crystal & symmetry & system & expt. & functional & result \\
\hline
AgAl2O4 & P2_1/m & - & - & r²SCAN & theoretical density 4.98 g/cm^3; E_compound − E_competing phases 78 meV atom⁻¹; crystal binding energy relative to isolated atoms 5.41 eV atom⁻¹ \\
CaEr2S4 & Pnma & - & density 5.18 g/cm³ (orthorhombic) & r²SCAN & theoretical density 5.17 g/cm^3; E_compound − E_competing phases -8 meV atom⁻¹ \\
Co2TeO6 & R-3 & - & - & r²SCAN+U+rVV10 & theoretical density 5.86 g/cm^3; E_compound − E_competing phases 85 meV atom⁻¹ \\
2H-CuAlO2 & P6_3/mmc & - & CuAlO2 (rhombohedral, R-3m): density 5.104 g/cm³ (X-ray) & r²SCAN+U & theoretical density 5.12 g/cm^3; E_compound − E_competing phases -43 meV atom⁻¹ \\
BaZn7Pd8F48 & P-1 & - & - & r²SCAN0 & theoretical density 4.86 g/cm^3; E_compound − E_competing phases 31 meV atom⁻¹ \\
EuZn7Ni8(CN)32 & I-42m & - & - & r²SCAN & theoretical density 2.16 g/cm^3; E_compound − E_competing phases 252 meV atom⁻¹; crystal binding energy relative to isolated atoms 5.44 eV atom⁻¹ \\
YAsO4 & P4/nbm & - & YAsO4 (chernovite (zircon type), I41/amd): density 4.85 g/cm³ & r²SCAN & theoretical density 5.43 g/cm^3; E_compound − E_competing phases 50 meV atom⁻¹; crystal binding energy relative to isolated atoms 5.60 eV atom⁻¹ \\
Ni4Nb2O9 & Pbcn & - & - & r²SCAN+U & theoretical density 5.90 g/cm^3; E_compound − E_competing phases 12 meV atom⁻¹ \\
Ru2Ir3Sb5Te5 & Pc & - & - & r²SCAN+rVV10 & theoretical density 9.92 g/cm^3; crystal binding energy relative to isolated atoms 4.61 eV atom⁻¹ \\
CsPb5ScO12 & C2/m & - & - & r²SCAN+rVV10 & theoretical density 7.65 g/cm^3; E_compound − E_competing phases 6 meV atom⁻¹; crystal binding energy relative to isolated atoms 4.36 eV atom⁻¹ \\
LuIr3Ge2 & Imma & - & - & LDA & theoretical density 15.29 g/cm^3; E_compound − E_competing phases 124 meV atom⁻¹; density of states at the Fermi energy 0.18 per eV per atom \\
CdAl2SnAs4 & I-4 & - & - & r²SCAN+rVV10 & theoretical density 4.84 g/cm^3; E_compound − E_competing phases 13 meV atom⁻¹; crystal binding energy relative to isolated atoms 3.45 eV atom⁻¹ \\
RuP & P2_13 & - & RuP (Pnma): density 8.194 g/cm³ (x-ray) & r²SCAN & theoretical density 7.58 g/cm^3; E_compound − E_competing phases 124 meV atom⁻¹; crystal binding energy relative to isolated atoms 5.35 eV atom⁻¹; density of states at the Fermi energy 0.29 per eV per atom \\
NaScSnO4 & P2_1/c & - & - & r²SCAN & theoretical density 5.00 g/cm^3; E_compound − E_competing phases 12 meV atom⁻¹; crystal binding energy relative to isolated atoms 5.41 eV atom⁻¹ \\
BaLaPd2 & Pbcm & - & - & r²SCAN & theoretical density 7.20 g/cm^3; E_compound − E_competing phases -1 meV atom⁻¹; crystal binding energy relative to isolated atoms 4.26 eV atom⁻¹; density of states at the Fermi energy 0.62 per eV per atom \\
MgInI3 & Pnma & - & - & r²SCAN & theoretical density 4.66 g/cm^3; E_compound − E_competing phases 14 meV atom⁻¹; crystal binding energy relative to isolated atoms 2.52 eV atom⁻¹ \\
NdAc7O8Te4 & P2_1/m & - & - & r²SCAN & theoretical density 8.09 g/cm^3; E_compound − E_competing phases 5 meV atom⁻¹ \\
Mg8Cd7Zn16PoTe32 & Cm & spin polarisation off & - & HSEsol & theoretical density 5.31 g/cm^3 \\
RbY5Te14 & C2/c & - & - & r²SCAN+rVV10 & theoretical density 5.91 g/cm^3; E_compound − E_competing phases 21 meV atom⁻¹; crystal binding energy relative to isolated atoms 4.06 eV atom⁻¹; density of states at the Fermi energy 0.16 per eV per atom \\
Na2Si(PO4)2 & P-3 & - & - & r²SCAN & theoretical density 2.87 g/cm^3; E_compound − E_competing phases 31 meV atom⁻¹; crystal binding energy relative to isolated atoms 5.31 eV atom⁻¹ \\
La2O3 & P-4m2 & - & La2O3 (P-3m1): cohesive energy 7.03 eV per atom (with the zero-point motion left in, extrapolated to 0 K, from enthalpies of formation and atomisation); La2O3 (hexagonal, P-3m1): density 6.51 g/cm³ (X-ray) & r²SCAN & theoretical density 5.79 g/cm^3; crystal binding energy relative to isolated atoms 6.80 eV atom⁻¹ \\
Ni2Sn5 & P4/nmm & - & - & r²SCAN & theoretical density 7.90 g/cm^3; E_compound − E_competing phases 33 meV atom⁻¹; crystal binding energy relative to isolated atoms 3.75 eV atom⁻¹; density of states at the Fermi energy 0.46 per eV per atom \\
CsMgI3 & P6_3/mmc & - & - & r²SCAN+rVV10 & theoretical density 4.46 g/cm^3; E_compound − E_competing phases -17 meV atom⁻¹; crystal binding energy relative to isolated atoms 2.87 eV atom⁻¹ \\
CuNb2O6 & P2_1/c & - & CuNb2O6 (phase not stated): density 5.6 g/cm³ & r²SCAN+U+rVV10 & theoretical density 5.60 g/cm^3; E_compound − E_competing phases 35 meV atom⁻¹ \\
Pr3AlN & Pm-3m & - & - & r²SCAN+rVV10 & theoretical density 6.05 g/cm^3; E_compound − E_competing phases -50 meV atom⁻¹; density of states at the Fermi energy 0.36 per eV per atom \\
MgCdB & P-3m1 & - & - & r²SCAN & theoretical density 5.35 g/cm^3; E_compound − E_competing phases 28 meV atom⁻¹; crystal binding energy relative to isolated atoms 3.09 eV atom⁻¹; density of states at the Fermi energy 0.25 per eV per atom \\
Ti2TaC3 & P4/nmm & - & - & r²SCAN & theoretical density 8.23 g/cm^3; E_compound − E_competing phases 35 meV atom⁻¹; crystal binding energy relative to isolated atoms 7.61 eV atom⁻¹; density of states at the Fermi energy 0.24 per eV per atom \\
Y4As2Se3 & C2/m & - & - & r²SCAN & theoretical density 5.05 g/cm^3; E_compound − E_competing phases 72 meV atom⁻¹; crystal binding energy relative to isolated atoms 5.27 eV atom⁻¹ \\
CsRu4Ge3 & P4/mmm & - & - & r²SCAN+rVV10 & theoretical density 7.22 g/cm^3; crystal binding energy relative to isolated atoms 4.91 eV atom⁻¹; density of states at the Fermi energy 0.627 per eV per atom \\
SrCaTiO4 & Pbcm & - & - & r²SCAN & theoretical density 4.38 g/cm^3; E_compound − E_competing phases 39 meV atom⁻¹; crystal binding energy relative to isolated atoms 6.18 eV atom⁻¹ \\
SrMg2N2 & P-3m1 & - & - & r²SCAN+rVV10 & theoretical density 3.84 g/cm^3; E_compound − E_competing phases -41 meV atom⁻¹; crystal binding energy relative to isolated atoms 3.96 eV atom⁻¹ \\
Pa3AsN4 & P4/mmm & - & - & r²SCAN & theoretical density 10.59 g/cm^3; E_compound − E_competing phases -66 meV atom⁻¹; crystal binding energy relative to isolated atoms 7.05 eV atom⁻¹ \\